{"compound": "NaMgF3", "space_group": "No. 62", "method": "HSE06", "calculated band gap [eV]": 9.41}
{"compound": "weberite-type Gd3NbO7", "space_group": "No. 63", "method": "HSE06", "calculated least direct gap [eV]": 4.23}
{"compound": "ZrMoN", "space_group": "No. 129", "method": "r2SCAN", "formation energy [eV/atom]": -1.28}
{"compound": "Eu2MgH6", "space_group": "No. 164", "method": "HSE06", "largest atomic moment [μB]": 6.77, "magnetisation [T]": 1.56, "lead of parallel spins over the best other order [meV per magnetic atom]": 6}
{"compound": "GdCoGa5", "space_group": "P4/mmm", "method": "r2SCAN", "largest atomic moment [μB]": 7.09, "magnetisation [T]": 0.00, "size of the spin polarisation at Fermi level [%]": 0.00, "lead of parallel spins over the best other order [meV per magnetic atom]": -21}
{"compound": "Ta2O5", "space_group": "No. 5", "lab value": "Ta2O5 (Pmmm): volume 12.73 Å³/atom (diffraction)", "method": "r2SCAN", "volume [Å³/atom]": 11.2}
{"compound": "BaZnOS", "space_group": "Cmcm", "system": "gap: HSE06, wavelength: 589, thickness: 500", "method": "r2SCAN with independent particles and HSE06's gap, where absorption reaches 1 per μm", "remark": "by direct transitions alone, 0.63 eV above the indirect gap", "photon energy at which absorption reaches 1 per μm [eV]": 4.04}
{"compound": "AgBi2F12", "space_group": "P-1", "method": "HSE06", "calculated least direct gap [eV]": 2.72, "calculated band gap with spin-orbit coupling [eV]": 2.65}
{"compound": "delafossite KErSe2", "method": "r2SCAN+rVV10", "density [g/cm³]": 5.43, "energy above competing phases [meV/atom]": -200}
{"compound": "AgInI4", "space_group": "No. 82", "method": "a fit to the RPA's screening (on r2SCAN's bands)", "inverse range of the screening [Å⁻¹]": 1.15}
{"compound": "ErMg3Ni8", "space_group": "No. 160", "method": "r2SCAN", "volume [Å³/atom]": 13.3}
{"compound": "Na2MgCl4", "space_group": "No. 55", "method": "r2SCAN+rVV10", "density [g/cm³]": 2.32, "energy above competing phases [meV/atom]": 4, "cohesive energy [eV/atom]": 3.51}